Formula	Space group	Case	Method	Remark	Result	observed
AcBO3	Pnma	-	HSE06	-	calculated electronic band gap 6.65 eV	-
CsNbWN4 (cesium niobium tungsten nitride)	R-3m, rhombohedral	-	HSE06	-	calculated electronic band gap 2.57 eV	-
LiC32O4N2H33(001) surface	P1, triclinic	-	r2SCAN+D4	-	specific surface energy 0.16 J m⁻²	-
VS2	I-4m2	-	r2SCAN	-	calculated electronic band gap 0.00 eV	-
intermetallic Ni2CuAl(112) surface	I4/mmm, tetragonal	treated as non-magnetic	r2SCAN	-	WF 4.91 eV	-
Na2Si7As6	C2/m	-	r2SCAN+rVV10, with faces that a learned potential relaxed and DFT didn't	-	formation energy of a 5 nm nanoparticle from MLIP-relaxed slabs (no DFT relaxation) -0.129 eV atom⁻¹	-
intermetallic Ti4Re3Pd(110) surface	P4/mmm, tetragonal	-	r2SCAN	-	specific surface energy 2.79 J m⁻²	-
intermetallic Ca2NiRu2(0001) surface	R-3m, rhombohedral	treated as non-magnetic	PBEsol	-	WF 2.83 eV	-
Mg8Ga11Sn8As27	I-4	(123) surface	r2SCAN	may be polar	specific surface energy 0.71 J m⁻²	-
RbGeCl3	Pna2_1, orthorhombic	-	HSE06	-	calculated smallest valence-to-conduction band separation at the same k-point 3.27 eV; calculated band gap including spin-orbit coupling 3.22 eV	RbGeCl3 (P21/m): optical gap 3.9 eV (powder, UV-visible absorption edge)
VW4C5 (vanadium tungsten carbide)	P6_3/mmc, hexagonal	-	r2SCAN	-	ρ 13.92 g cm⁻³; ΔE vs. competing phases 44 meV/atom; cohesive energy (E_coh) 7.68 eV atom⁻¹; DOS at the Fermi level 0.23 per eV per atom	-
Li16V3S11 (lithium vanadium sulfide)	R-3m, rhombohedral	-	r2SCAN+rVV10	-	bulk elastic modulus 55 GPa	-
intermetallic Pd12Cu3Sn4	P6_3/m, hexagonal	-	r2SCAN	-	ρ 11.02 g cm⁻³; ΔE vs. competing phases 37 meV/atom; cohesive energy (E_coh) 4.28 eV atom⁻¹; DOS at the Fermi level 0.35 per eV per atom	-
La3Rh3Si2 (lanthanum rhodium silicide)	Pnma, orthorhombic	-	r2SCAN	-	shear modulus 28 GPa; Young's modulus of elasticity 74 GPa	-
intermetallic HfIn(111) surface	Cmcm, orthorhombic	-	PBEsol	-	specific surface energy 1.32 J m⁻²	-
Ba2Ir	P63/mmc	-	r2SCAN+rVV10	-	E_f 0.02 eV atom⁻¹	-